First-principles data

[SevenNet-0 (machine-learned potential)] LiIrGa2 [No. 225], under biaxial strain of -3% in the (001) plane: cell volume per atom = 14.2 A^3/atom; vs experimental value: unstrained LiIrGa2 (Fm-3m): volume = 13.53 Å³/atom (diffraction)
[r²SCAN] cubic barium zirconate: cell volume per atom = 15.0 A^3/atom; vs experimental value: volume = 14.73 Å³/atom (diffraction)
[SevenNet-0+D3(BJ) (machine-learned potential)] MoSeS (molybdenum sulfide selenide) [No. 12], under biaxial strain of +2% in the (100) plane: cell volume per atom = 19.3 A^3/atom
[r²SCAN] Sn2ZnO3 [No. 12]: cell volume per atom = 16.2 A^3/atom
[PET-OMat-S (machine-learned potential)] KInTi2O6 [No. 121], at 4 GPa: cell volume per atom = 11.4 A^3/atom
[PET-OMat-S (machine-learned potential)] Ta2CrN3 [P-62m], at 12 GPa: cell volume per atom = 10.4 A^3/atom
[PBE+D3(BJ)] HgZn3Se2Te2 [No. 25]: cell volume per atom = 27.0 A^3/atom
[GGA-PBE] antiperovskite Ti3InN, uniaxial strain ε = +2.25% along [110]: cell volume per atom = 14.9 A^3/atom
[PET-MAD-S 1.6 (machine-learned potential)] Sn5Ge [Cm], +3.6% biaxial strain in the (010) plane: cell volume per atom = 34.6 A^3/atom
[GGA-PBE] CdZn2HgSe2Te2 [No. 35]: cell volume per atom = 29.7 A^3/atom
[PET-MAD-S 1.6 (machine-learned potential)] Rb (rubidium) [No. 229]: cell volume per atom = 93.7 A^3/atom; vs experimental value: volume = 87.10 Å³/atom (5 K, diffraction)
[LDA] PtCu2 [No. 71]: cell volume per atom = 12.4 A^3/atom
[GGA-PBE] rock-salt hafnium carbide: cell volume per atom = 12.6 A^3/atom
[PET-OMat-S (machine-learned potential)] CoRhPdSn [No. 216], at 15 GPa: cell volume per atom = 14.1 A^3/atom
[MEAM (force field)] Co (cobalt) [No. 217]: cell volume per atom = 11.2 A^3/atom; vs experimental value: Co (Fm-3m): volume = 11.17 Å³/atom (diffraction)
[SevenNet-0 (machine-learned potential)] NaLaHfTiO6 [No. 216]: cell volume per atom = 12.8 A^3/atom
[r²SCAN] W2Mo3 [No. 69]: cell volume per atom = 15.8 A^3/atom
[r²SCAN] SnWO5 [No. 25], at 4 GPa: cell volume per atom = 13.7 A^3/atom
[PET-MAD-S 1.6 (machine-learned potential)] AgAuF4 [I4/mcm]: cell volume per atom = 14.8 A^3/atom; vs experimental value: volume = 15.12 Å³/atom (diffraction)
[MACE-MPA-0 (machine-learned potential)] CO2 (carbon dioxide) [No. 225]: cell volume per atom = 7.4 A^3/atom; vs experimental value: CO2 (Pa-3): volume = 14.82 Å³/atom (150 K, diffraction)
[GGA-PBE] Ta2VC3 [No. 71]: cell volume per atom = 10.6 A^3/atom
[PET-MAD-S 1.6 (machine-learned potential)] GaAlAsSb [R3m], at 1 GPa: cell volume per atom = 25.4 A^3/atom
[PET-MAD-S 1.6 (machine-learned potential)] BaPbTi2O6 [Fm-3m], at 8 GPa: cell volume per atom = 11.9 A^3/atom
[PW91] Ni2Ge (dinickel germanide) [No. 194]: cell volume per atom = 12.0 A^3/atom